xenotime-type LuPO4: calculated and measured properties

### Longitudinal speed of sound
| source | value | notes |
|---|---|---|
| PET-OMAD-S (machine-learned potential) | 5.705 km/s | calculated |
| GGA-PBEsol | 6.231 km/s | calculated |
| r²SCAN | 6.432 km/s | calculated |
| experiment | 6.4 km/s | as a Hill average, from the elastic constants |
| experiment | 6.396 km/s | single crystal, Hill average of earlier measured single-crystal elastic constants |

### C13
| source | value | notes |
|---|---|---|
| rVV10 | 101 GPa | calculated |
| r2SCAN+rVV10 | 110 GPa | calculated |
| PET-OMAD-S (machine-learned potential) | 60.16 GPa | calculated |
| PBE0 | 103 GPa | calculated |
| r2SCAN+D4 | 109 GPa | calculated |
| MS2 | 114 GPa | calculated |
| GGA-PBE | 97.2 GPa | calculated |
| optB88-vdW | 102 GPa | calculated |
| r²SCAN | 106.8 GPa | calculated |
| revPBE+D3 | 99.5 GPa | calculated |
| r2SCANh | 108 GPa | calculated |
| HSE06 | 103 GPa | calculated |
| GGA-PBEsol | 104.2 GPa | calculated |
| RPBE | 88.7 GPa | calculated |
| experiment | 115 GPa | Brillouin scattering |

### Volume
| source | value | notes |
|---|---|---|
| MS2 | 11.48 Å³/atom | calculated |
| PET-OMAD-S (machine-learned potential) | 11.71 Å³/atom | calculated |
| revPBE | 12.12 Å³/atom | calculated |
| GGA-PBEsol | 11.45 Å³/atom | calculated |
| r2SCAN+D3 | 11.37 Å³/atom | calculated |
| PBE0 | 11.55 Å³/atom | calculated |
| HSE06+D3 | 11.32 Å³/atom | calculated |
| LDA | 11.14 Å³/atom | calculated |
| rev-vdW-DF2 | 11.58 Å³/atom | calculated |
| GGA-PBE | 11.84 Å³/atom | calculated |
| optB86b-vdW | 11.58 Å³/atom | calculated |
| r²SCAN | 11.46 Å³/atom | calculated |
| HSE06 | 11.56 Å³/atom | calculated |
| r2SCANh | 11.42 Å³/atom | calculated |
| experiment | 11.40 Å³/atom | diffraction |
| experiment | 11.44 Å³/atom | 298 K, diffraction |
| experiment | 11.45 Å³/atom | diffraction |

### Mean speed of sound
| source | value | notes |
|---|---|---|
| r²SCAN | 3.8 km/s | calculated |
| experiment | 3.748 km/s | single crystal, Hill average of earlier measured single-crystal elastic constants |

### Bulk modulus
| source | value | notes |
|---|---|---|
| r2SCANh | 165 GPa | calculated |
| HSEsol | 166 GPa | calculated |
| optB88-vdW | 156 GPa | calculated |
| PBE0, Reuss's bound, as under hydrostatic pressure | 149 GPa | calculated |
| revPBE | 127 GPa | calculated |
| vdW-DF2 | 139 GPa | calculated |
| LDA | 176 GPa | calculated |
| B3LYP, Reuss's bound, as under hydrostatic pressure | 142 GPa | calculated |
| HSE06, Reuss's bound, as under hydrostatic pressure | 148 GPa | calculated |
| HSE06 | 153 GPa | calculated |
| GGA-PBEsol | 157.1 GPa | calculated |
| GGA-PBE | 141 GPa | calculated |
| PBE0 | 154 GPa | calculated |
| r²SCAN | 163 GPa | calculated |
| experiment | 169.3 GPa | Hill average of elastic constants measured by Brillouin scattering |

### C11
| source | value | notes |
|---|---|---|
| r²SCAN | 305 GPa | calculated |
| RPBE | 214 GPa | calculated |
| PBE0 | 284 GPa | calculated |
| vdW-DF-cx | 296 GPa | calculated |
| vdW-DF3-opt2 | 297 GPa | calculated |
| LDA | 332 GPa | calculated |
| HSE06+D3 | 315 GPa | calculated |
| PBE+D3 | 286 GPa | calculated |
| r2SCANh | 308 GPa | calculated |
| SCAN | 322 GPa | calculated |
| HSE06 | 281 GPa | calculated |
| GGA-PBE | 254 GPa | calculated |
| GGA-PBEsol | 293.9 GPa | calculated |
| r2SCAN+D3 | 316 GPa | calculated |
| experiment | 320 GPa | Brillouin scattering |

### C33
| source | value | notes |
|---|---|---|
| HSEsol | 410 GPa | calculated |
| LAK | 413 GPa | calculated |
| r2SCANh | 406 GPa | calculated |
| revPBE+D3 | 361 GPa | calculated |
| GGA-PBEsol | 381.6 GPa | calculated |
| PBE0 | 394 GPa | calculated |
| HSE06 | 393 GPa | calculated |
| LDA | 408 GPa | calculated |
| r²SCAN | 399 GPa | calculated |
| optB86b-vdW | 376 GPa | calculated |
| B3LYP | 382 GPa | calculated |
| GGA-PBE | 360 GPa | calculated |
| vdW-DF-cx | 379 GPa | calculated |
| revPBE | 347 GPa | calculated |
| experiment | 382 GPa | Brillouin scattering |

### C12
| source | value | notes |
|---|---|---|
| LDA | 40.3 GPa | calculated |
| r2SCAN+D4 | 33.8 GPa | calculated |
| r2SCANh | 33.3 GPa | calculated |
| rev-vdW-DF2 | 31.4 GPa | calculated |
| BLYP | 25.7 GPa | calculated |
| optB88-vdW | 31.9 GPa | calculated |
| revPBE+D3 | 28.3 GPa | calculated |
| r2SCAN0 | 33.6 GPa | calculated |
| PBE0 | 30.5 GPa | calculated |
| GGA-PBEsol | 32.76 GPa | calculated |
| HSE06 | 30.5 GPa | calculated |
| HSEsol | 34.5 GPa | calculated |
| r²SCAN | 33.3 GPa | calculated |
| rVV10 | 30.2 GPa | calculated |
| experiment | 36 GPa | Brillouin scattering |

### C66
| source | value | notes |
|---|---|---|
| GGA-PBE | 23 GPa | calculated |
| PBE0 | 23.3 GPa | calculated |
| MS2 | 22.4 GPa | calculated |
| SCAN | 23.4 GPa | calculated |
| LDA | 24.2 GPa | calculated |
| rev-vdW-DF2 | 22.5 GPa | calculated |
| revPBE | 22.7 GPa | calculated |
| r²SCAN | 24 GPa | calculated |
| BLYP | 24.2 GPa | calculated |
| optB88-vdW | 22.4 GPa | calculated |
| HSE06 | 23.4 GPa | calculated |
| GGA-PBEsol | 23.1 GPa | calculated |
| HSEsol | 23.2 GPa | calculated |
| RPBE | 22.6 GPa | calculated |
| experiment | 21.7 GPa | Brillouin scattering |

### Highest zone-center phonon (calculated without LO-TO splitting)
| source | value | notes |
|---|---|---|
| HSEsol | 1100 cm⁻¹ | calculated |
| r²SCAN | 1068 cm⁻¹ | calculated |
| PET-OMAD-S (machine-learned potential) | 1015 cm⁻¹ | calculated |
| GGA-PBEsol | 1041 cm⁻¹ | calculated |
| GGA-PBE | 1020 cm⁻¹ | calculated |
| experiment | 1069 cm⁻¹ | single crystal, polarized micro-Raman at room temperature |
| experiment | 1067 cm⁻¹ | 295 K, micro-Raman |